| Formula | Space group | Case | Method | Remark | Result | expt. |
|---|---|---|---|---|---|---|
| CN2RuTa2 | Pm | - | HSE06 | - | V/N 11 Å3/atom | - |
| Ag3Ni | P4/mmm | - | HSE06 | - | bulk elastic modulus 105 GPa | - |
| CN4Ti2 | P-3m1 | - | PBEsol | - | bulk elastic modulus 185 GPa | - |
| Ba4SSe3 | P4/mmm | - | PBEsol | doubtful | electron effective mass 0.40 m₀ | - |
| Pb4SSe2Te | P4/mmm | -1% (001) biaxial strain | LDA | - | strain energy 2.896 meV/atom; average in-plane stress (tensile positive) -1.722 GPa | - |
| AgAl2Ti | P4/mmm | - | HSE06 | - | calculated band-gap energy 0.0 eV | - |
| AlAs2In5Sb4 | P3m1 | - | MACE-MPA-0 (machine-learned potential) | - | bulk elastic modulus 45 GPa | - |
| Ag2RhTi | I4/mmm | at a pressure of 3 GPa | r²SCAN | - | calculated band-gap energy 0.0 eV | - |
| In3Al2As3Sb2 | R3m | +3% biaxial strain in the (10-10) plane | MACE-MPA-0 (machine-learned potential) | - | lowest optical-branch frequency at the BZ center (negative for an imaginary mode) 26.09 cm-1 | - |
| AlCsSi | P-6m2 | - | PET-MAD-S 1.6 (machine-learned potential) | - | bulk elastic modulus 34 GPa | - |
| BaO6WZr | P312 | - | r²SCAN | - | electron effective mass 2.31 m₀ | - |
| AuAgIn3Sn | Pmm2 | at 4.5 GPa | PBEsol | - | near-Fermi-level density of states (DOS, window half-width ≈ 0.2 eV) 0.353 states/eV per atom | - |
| HfPd5Al | P4/mmm | - | M11-L | - | calculated band-gap energy 0.0 eV | - |
| GaInS3TeZn | P1 | - | SOGGA | - | electron effective mass 0.17 m₀ | - |
| MgSe3Zn2 | P3m1 | - | r²SCAN | - | lowest optical-branch frequency at the BZ center (negative for an imaginary mode) 48.06 cm-1; mean phonon thermal conductivity κph at a temperature of 300 K 13.39 W/mK; lattice contribution to the thermal conductivity normal to the c axis at 300 K 14.24 W/mK; c-axis component of the lattice thermal conductivity tensor at 300 K 11.68 W/mK; mean κ_lat of the monoisotopic crystal at T = 300 K 14.18 W/mK | MgSe3Zn2 (alloy, P63mc): thermal conductivity = 2.287 W/(m K) (295 K, photopyroelectric calorimetry) |
| CaCoGe2Mn | I-4m2 | +1.5% (001) biaxial strain | PET-OMat-S (machine-learned potential) | - | lowest optical-branch frequency at the BZ center (negative for an imaginary mode) 102.9 cm-1 | - |